Simulation summary

Cs4I3Br (space group #229) | PW91 | volume per atom: 49 Å³/atom
TaNb3Se8 (space group #10) | r2SCAN | distance from niobium to the closest atom in its first coordination shell: 2.558 Å | longest Nb–neighbour distance in the first coordination sphere: 2.671 Å
GeSe2, sheet | PBEsol | lowest ω_opt(Γ) (< 0 if imaginary): 99.51 cm^-1
Ba2AgSb (space group #225), +3% biaxial strain in the (001) plane | SevenNet-l3i5 (machine-learned potential) | lowest ω_opt(Γ) (< 0 if imaginary): 49.80 cm^-1
ScCu2InO4 (space group #10), -1% biaxial strain in the (001) plane | PBE | volume per atom: 14 Å³/atom
zincblende ZnS (space group #216) | GW (G₀W₀@LDA) | calculated Eg^dir: 3.192 eV; vs experiment: band gap = 3.84 eV (β, zincblende)
Al2AsSb (space group #156) | PBEsol (remark: doubtful) | volume per atom: 26 Å³/atom
MgHgS2 (space group #160) | SevenNet-l3i5 (machine-learned potential) | elastic stiffness coefficient c44: 13.64 GPa | polycrystalline Poisson's ratio ν (Hill average): 0.355 | vL (polycrystal): 3.766 km/s | aggregate shear-wave velocity VS: 1.786 km/s | elastic Debye temperature θD: 204.3 K
MgFeO3 (space group #148), +1% uniaxial strain along [0001] | PBEsol | volume per atom: 9 Å³/atom
trigonal Te (space group #154) | r2SCAN+D3(BJ) | unit-cell edge length a: 4.465 Å | length of lattice vector c: 5.939 Å | ρ: 6.199 g/cc | average nearest-neighbour interatomic distance: 2.851 Å | distance from tellurium to the closest atom in its first coordination shell: 2.851 Å | longest Te–neighbour distance in the first coordination sphere: 2.851 Å; vs experiment: a = 4.457, c = 5.929 Å (hexagonal (A8), 293 K), density = 6.25 g/cm³ (hexagonal chains, 298 K)
Ag3Pb3AuSb (space group #25) | PBEsol | ρ: 11.04 g/cc | average nearest-neighbour interatomic distance: 2.903 Å | unit-cell edge length a: 4.587 Å | b-axis length: 8.960 Å | length of lattice vector c: 4.625 Å | mean first-shell distance at the Pb site: 3.250 Å
Nb2O2F3 (space group #15), +2% biaxial strain in the (001) plane | PET-MAD-S 1.6 (machine-learned potential) | energy relative to the unstrained structure: 4.387 meV/atom | half-trace of the in-plane stress tensor (compression negative): 2.801 GPa
Sn3SiGe4 (space group #215), -1.2% biaxial strain in the (001) plane | PBEsol | volume per atom: 26 Å³/atom
NbWO4 (space group #8) | PBE (remark: doubtful: it includes the strain energy of another functional's geometry) | formation energy per atom: -2.1 eV atom⁻¹
LaTeCl (space group #129), -2.4% uniaxial strain along [110] | PET-OMat-S (machine-learned potential) | energy relative to the unstrained structure: 4.756 meV/atom | uniaxial tensile stress (negative in compression): -2.267 GPa
Ta2O5 (space group #65), started as Cmmm | PBE | volume per atom: 14 Å³/atom; vs experiment: Ta2O5 (Pmmm): volume = 12.73 Å³/atom (diffraction)
SnSi4C5 (space group #156), -0.8% biaxial strain in the (0001) plane | PBE | calculated Eg^dir: 2.160 eV
In4Ga3BN8 (space group #6) | PET-OMat-S (machine-learned potential) | volume per atom: 13 Å³/atom
Ti4CN (space group #119), +1% uniaxial strain along [100] | GFN1-xTB (tight binding) | volume per atom: 13 Å³/atom
rock-salt ScN (space group Fm-3m) | rVV10 | modulus of rigidity (Hill average): 155.0 GPa | Young's modulus E in the Hill approximation: 368.9 GPa | elastic stiffness coefficient c11: 386.6 GPa | elastic stiffness coefficient c12: 104.2 GPa | elastic stiffness coefficient c44: 165.0 GPa | polycrystalline Poisson's ratio ν (Hill average): 0.190
Ca2NbSnO6 (space group #87), at 7.5 GPa | r2SCAN | volume per atom: 12 Å³/atom
AlBNAs (space group P-6m2), +1% biaxial strain in the (0001) plane | PBE+D3(BJ) | strain perpendicular to the (0001) plane: -0.303 %
MnSnCl6 (space group #146) | HSE06 | calculated band gap: 3.2 eV
NbPtS4 (space group #164) | LDA | DOS within ~0.2 eV of EF: 0.401 states/eV per atom
InVP2Cl2 (space group Pm), +0.5% biaxial strain in the (100) plane | r2SCAN+rVV10 | calculated band gap: 0.5 eV
NaSc2FeO6 (space group #148) | SevenNet-l3i5 (machine-learned potential) | lowest ω_opt(Γ) (< 0 if imaginary): 86.11 cm^-1
HfTiS4 (space group I-4m2), +1% biaxial strain in the (100) plane | HSEsol | calculated band gap: 0.5 eV
CoPtNi2Si4 (space group #6), +1.6% uniaxial strain along [100] | PBE | DOS within ~0.2 eV of EF: 0.283 states/eV per atom | energy relative to the unstrained structure: 1.379 meV/atom | uniaxial tensile stress (negative in compression): 2.114 GPa
In2GaAs3 (space group #9) | PBE | ρ: 5.267 g/cc | average nearest-neighbour interatomic distance: 2.551 Å | unit-cell edge length a: 12.79 Å | b-axis length: 7.381 Å | length of lattice vector c: 8.185 Å | β (conventional cell): 121.2 degrees
Pd2Au3Ag (space group #12) | TPSS | DOS within ~0.2 eV of EF: 0.343 states/eV per atom
TiMoN2 (space group #164) | PET-OMat-S (machine-learned potential) | formation energy per atom: -1.0 eV atom⁻¹
LiCaAlF6 (LiCAF) | PW91 | calculated band gap: 7.7 eV; vs experiment: optical gap = 11.07 eV (VUV absorption edge at 112 nm)